Comparing methods with experiment: thermal expansion at 300 K

T′-phase Sm2CuO4. Measurements give 12.6 10⁻⁶/K (polycrystal, 298 to 1173 K, dilatometry in air). Calculations give 11.2 10⁻⁶/K with a learned potential, quasi-harmonic to first order, on a structure that the potential relaxed and DFT didn't.

B2 NiAl (Pm-3m). In the lab it is 15.1 10⁻⁶/K (B2 (CsCl type)), 15 10⁻⁶/K, 15.3 10⁻⁶/K (mean up to 1000 C) and 14.8 10⁻⁶/K (mean up to 800 C). Calculations give 12.82 10⁻⁶/K with GGA-PBE, 11.48 10⁻⁶/K with LDA and 12 10⁻⁶/K with r²SCAN.

Gd2O3 (Ia-3). In the lab it is 10 10⁻⁶/K (303 to 1113 K), 10.5 10⁻⁶/K (293 to 1273 K) and 10.44 10⁻⁶/K. Calculations give 6.7 10⁻⁶/K with r²SCAN.

C40 NbSi2 (P6222). Experiment gives 8.6 10⁻⁶/K, 11.7 10⁻⁶/K (hexagonal), 8.4 10⁻⁶/K (298 K) and 8.5 10⁻⁶/K (hexagonal). Calculations give 7.4 10⁻⁶/K with r²SCAN, 7.2 10⁻⁶/K with r2SCAN, quasi-harmonic to first order and 7.3 10⁻⁶/K with PBEsol, fully quasi-harmonic.

rock-salt LaTe. In the lab it is 18 10⁻⁶/K (293 to 573 K, X-ray). Calculations give 11.3 10⁻⁶/K with GGA-PBEsol, 5.442 10⁻⁶/K with PET-OMAD-S (machine-learned potential) and 10.7 10⁻⁶/K with PBEsol, quasi-harmonic to first order.

thortveitite (Sc2Si2O7) (C2/m). In the lab it is 5.4 10⁻⁶/K (polycrystal, 295 to 1523 K, dilatometry up to 1250 °C) and 5.37 10⁻⁶/K (ceramic, 298 to 1723 K). Calculations give 1.952 10⁻⁶/K with GGA-PBEsol, 2.6 10⁻⁶/K with r²SCAN and 2.8 10⁻⁶/K with first-order quasi-harmonic phonons in HSE06 (with r2SCAN's k-mesh correction).

Ti3AlC2 MAX phase. Measurements give 9 10⁻⁶/K (312 MAX phase, polycrystal, dilatometry) and 9.2 10⁻⁶/K (average over a and c axes, high-temperature diffraction). Calculations give 6.5 10⁻⁶/K with r²SCAN, 6.2 10⁻⁶/K with fully quasi-harmonic phonons in HSE06 (with r2SCAN's k-mesh correction) and 6.1 10⁻⁶/K with first-order quasi-harmonic phonons in HSE06 (with r2SCAN's k-mesh correction).

MAX-phase Ti2AlN. Measurements give 8.8 10⁻⁶/K (polycrystal, 298 to 1573 K, dilatometry). Calculations give 7.4 10⁻⁶/K with PBEsol, quasi-harmonic to first order, 7.6 10⁻⁶/K with PBEsol, fully quasi-harmonic and 7.3 10⁻⁶/K with r²SCAN.